First-principles data

Pd₂TiSc (P4/mmm) by rev-vdW-DF2+SOC -> near-Fermi-level density of states (DOS, window half-width ≈ 0.2 eV) 1.222 states/eV per atom
MoW₂TaSi₈ (Cmmm) by HISS -> calculated bandgap 0.00 eV
Pd2GeSi (P4mm) by WC -> ΔHf -0.48 eV atom⁻¹
Ga4AlP5 (I-4) by r²SCAN -> volumetric mass density 3.765 g/cc, nearest-neighbor distance averaged over all atoms 2.362 Å, cell length a 8.629 Å, c 5.458 Å, mean distance between the phosphorus site and the 4 closest atoms 2.363 Å
Al₄CuIr₂Pt (P4mm) by r2SCAN+D3(BJ) -> atomic volume 13.3 Å³/atom
half-Heusler BiRhZr, +2% equibiaxial strain in (001) by HSE06 -> calculated bandgap 1.18 eV
silicon dioxide (SiO₂) (C222₁) by PBEsol -> atomic volume 15.4 Å³/atom [expt.: volume 15.08 Å³/atom (diffraction)]
CuIn4AlTe8 (P-42m) by r2SCAN+D3(BJ)-ATM -> calculated minimum direct band gap 0.759 eV
InHgPTe (R3m), -1.5% equibiaxial strain in (101̄0) by HSE12s (remark: doubtful) -> calculated minimum direct band gap 0.200 eV
TaKAs₂ (I4̄2d), +1.6% equibiaxial strain in (001) by optB88-vdW -> calculated bandgap 0.63 eV
Pb₂Ge₃C (Cm) by r²SCAN -> calculated bandgap 0.00 eV
CdAuLaGe₂ (I4̄m2) by MACE-MPA-0 (machine-learned potential) -> atomic volume 22.1 Å³/atom